## Ga7AlSb8 (Pmm2), -0.8% biaxial strain in the (001) plane
PET-MAD-S 1.6 (machine-learned potential) results
atomic volume: 28.8 Å³ per atom

## tetragonal Zn2STe (P-4m2), -3% biaxial strain in the (001) plane
DFT (PBE) results
minimum optical phonon frequency ω_min at the Γ point (imaginary modes negative): 70.80 cm-1

## tetragonal Cd2SeS (P-4m2), +2% uniaxial strain along [100], other dimensions held
PBE0@PBE results
computed direct gap Eg,dir: 2.269 eV

## MoAs (I41md), +1% biaxial strain in the (001) plane
revPBE results
DOS near EF (about ±0.2 eV): 0.746 states/eV per atom
average Fermi velocity: 3.310 10⁵ m/s
strain energy per atom: 3.000 meV per atom
average in-plane normal stress (+ tensile, − compressive): 2.876 GPa

## trigonal Ga2Sn2S5 (P-3m1)
rev-vdW-DF2 results
ΔHf: -0.55 eV per atom

## hexagonal WTaTe4 (P-6m2)
rev-vdW-DF2 results
atomic volume: 26.5 Å³ per atom

## orthorhombic CoMgO2 (Pmn2_1), +2% biaxial strain in the (010) plane
PBE+U results
maximum site-projected spin moment: 2.666 μ_B

## trigonal Mg6S3Se2Te (P3m1)
PET-MAD-S 1.6 (machine-learned potential) results
compression modulus: 49 GPa

## NaCl-type CsCl, at 6 GPa
PBE0@PBE results
computed electronic band gap: 6.92 eV
experiment: CsCl (Pm-3m) at ambient pressure: band gap 8.3 eV

## monoclinic Sn2SiC (Cm)
r2SCAN meta-GGA results
crystallographic density Dx: 5.551 g/cc
⟨dNN⟩: 2.206 angstrom
unit-cell parameter a: 12.45 angstrom
unit cell dimension b: 3.827 angstrom
c lattice constant: 7.033 angstrom
β angle of the conventional unit cell: 97.73 degrees

## 2H-SnS2 (P-3m1)
PBE+D3(BJ) results
atomic volume: 22.5 Å³ per atom

## tetragonal Co2RhTa (P4/mmm), -0.75% biaxial strain in the (100) plane
r²SCAN+rVV10 results
DOS near EF (about ±0.2 eV): 0.660 states/eV per atom
average Fermi velocity: 3.487 10⁵ m/s

## orthorhombic Pt3Co3Mo2 (Pmmm)
MACE-MPA-0 (machine-learned potential) results
compression modulus: 252 GPa

## Pb3GaPO7 (P63mc)
PBE0@PBE results
computed electronic band gap: 4.45 eV

## Bi2O3 (R-3c)
HSE06 hybrid DFT results
computed electronic band gap: 3.08 eV
experiment: Bi2O3 (α, monoclinic, P21/c): band gap 2.8 eV

## tetragonal VTaSe5 (I4mm), at 3 GPa
DFT (PBE) results
net magnetic moment μ: 0.00 Bohr magnetons per atom

## cubic perovskite SnPbO3
DFT (PBEsol) results
effective mass of electrons: 0.25 mₑ

## cubic ScAgKCsCl6 (F-43m)
r2SCAN meta-GGA results
computed direct gap Eg,dir: 3.582 eV

## tetragonal Al8Cu4Y (I4/mmm)
PET-OMat-S (machine-learned potential) results
atomic volume: 15.3 Å³ per atom

## trigonal Al2LuYO6 (P-3m1), -3.6% biaxial strain in the (0001) plane, other dimensions held
MACE-MPA-0 (machine-learned potential) results
remark: without LO-TO splitting
highest phonon wavenumber at q = 0 (without LO–TO splitting): 864 cm-1

## orthorhombic ZrHfN2 (Pmmn)
PET-OMat-S (machine-learned potential) results
ΔHf: -1.78 eV per atom

## monoclinic Nb2TaHfC4 (C2/m), -2% biaxial strain in the (001) plane
DFT (PBEsol) results
DOS near EF (about ±0.2 eV): 0.314 states/eV per atom
strain energy per atom: 21.38 meV per atom
average in-plane normal stress (+ tensile, − compressive): -15.01 GPa

## Sr2ZrSnO6 (Amm2)
PBEsol+U results
effective mass of electrons: 0.31 mₑ

## NaBiNb2O6 (P4/mmm), at 10 GPa
r2SCAN meta-GGA results
DOS near EF (about ±0.2 eV): 0.369 states/eV per atom

## H2CdO2 (Cm), +2% uniaxial strain along [100]
DFT-LDA results
strain energy per atom: 0.373 meV per atom
applied uniaxial stress (σ > 0 for tension): 0.769 GPa

## trigonal NbReTe4 (P3m1), at 6 GPa
rev-vdW-DF2 results
DOS near EF (about ±0.2 eV): 0.572 states/eV per atom

## orthorhombic In2O2ClBr (Pmm2), +1.5% shear strain between [100] and [001]
DFT-LDA results
strain energy per atom: 0.214 meV per atom
shear stress σs: 0.229 GPa

## Sn3N4 (P31c)
PET-OMAD-S (machine-learned potential) results
compression modulus: 128 GPa
experiment: Sn3N4 (Fd-3m): bulk modulus 158 GPa (powder, high-pressure X-ray diffraction in argon)

## rhombohedral B2NP (R3m), +2% biaxial strain in the (0001) plane
PET-MAD-S 1.6 (machine-learned potential) results
atomic volume: 9.1 Å³ per atom

## trigonal Ga2InAsSb2 (P3m1)
DFT (PBEsol) results
atomic volume: 28.6 Å³ per atom

## TiSSe (P3m1), on the lattice of HfSSe
r²SCAN+D3(BJ) results
⟨dNN⟩: 2.512 angstrom
average distance from the Ti site to its 6 nearest neighbors: 2.538 angstrom

## trigonal Ga6PAs5 (P3m1), -2.4% biaxial strain in the (10-10) plane
DFT (PBEsol) results
effective mass of electrons: 0.15 mₑ